{"formula": "Au1 Co1 Ge2", "sg": "Pmn2₁", "xc": "MACE-MPA-0 (machine-learned potential)", "bulk modulus [GPa]": 96}
{"formula": "L10 CoNi(110) slab", "sg": "P4/mmm", "case": "d_slab = 10.3 Å", "xc": "LDA", "remark": "doubtful: it includes the strain energy of another functional's geometry", "surface energy [J/m²]": 3.06}
{"formula": "Mn1 S2 Zn1", "sg": "P3m1", "case": "Ag at the Mn position, sublattice concentration 1/9", "xc": "PET-OMat-S (machine-learned potential)", "remark": "not the ground state", "substitution energy [eV]": 0.79}
{"formula": "Cd1 Mg1 O3 Zn1", "sg": "P3m1", "case": "N at the O position (next to 3 Cd and 1 Mg), sublattice concentration 1/18", "xc": "LDA", "theoretical gap between filled and empty levels [eV]": 0.000}
{"formula": "orthorhombic SrZrO₃", "sg": "Pnma", "expt.": "a = 5.821, b = 8.208, c = 5.801 Å (orthorhombic perovskite, Pnma setting, powder XRD, on the paper's own axes), density = 5.458 g/cm³ (perovskite, from unit-cell volume)", "xc": "GGA-PBEsol", "lattice constant a [Å]": 5.821, "lattice constant b [Å]": 8.172, "lattice constant c [Å]": 5.766, "density [g/cm³]": 5.493, "mean distance to the nearest neighbour [Å]": 2.176, "shortest distance between two atoms [Å]": 2.094}
{"formula": "Ni3Al5", "sg": "C2/m", "case": "Ga substituting for Al (next to 7 Al and 5 Ni), 1 in 20", "xc": "r²SCAN", "density of states within about 0.4 eV of the Fermi level [states/eV per atom]": 0.375}
{"formula": "Tc2Al", "sg": "I4/mmm", "xc": "r²SCAN", "density of states within about 0.4 eV of the Fermi level [states/eV per atom]": 0.469}
{"formula": "Hf1 N8 Si5", "sg": "I-4", "case": "neutral Si vacancy (site 1 of 2), supercell of 28 atoms", "xc": "GGA-PBE", "theoretical widest gap near the Fermi level [eV]": 1.075, "theoretical gap between filled and empty levels [eV]": 0.307}